Computed values

* anticotunnite Na₂S, substitutional Ca impurity at the Na site (3-fold site), 1 of 16 replaced: DFT-PBEsol calculated largest eigenvalue gap in the neighborhood of the Fermi level 2.007 eV, calculated HOMO-LUMO energy gap ΔEHL 0.000 eV
* InGa₃S₄ (No. 156), substitutional Cl impurity at the S site (site 3 of 4), 1 of 16 replaced: DFT-HSE06 (remark: doubtful) calculated largest eigenvalue gap in the neighborhood of the Fermi level 0.958 eV, total magnetization of the cell 0.500 μB, largest on-site spin moment 0.053 μB
* Ga₂AsP (No. 115): DFT-PBE calculated largest eigenvalue gap in the neighborhood of the Fermi level 0.803 eV, calculated HOMO-LUMO energy gap ΔEHL 0.803 eV; vs measured: Ga2AsP (alloy, F-43m): band gap = 2.0 eV (300 K)
* MoSTe, nanosheet, with +1% equibiaxial strain applied in the sheet plane: DFT-HSE06 calculated largest eigenvalue gap in the neighborhood of the Fermi level 1.330 eV, calculated HOMO-LUMO energy gap ΔEHL 1.330 eV